DFT results

matlockite-type BaFI by DFT (PBE) -> cell volume per atom 30.4 A^3/atom [measured: volume = 28.74 Å³/atom (diffraction)]
BaSrPt2P2 (P-3m1) by DFT (PBE) -> cell volume per atom 23.7 A^3/atom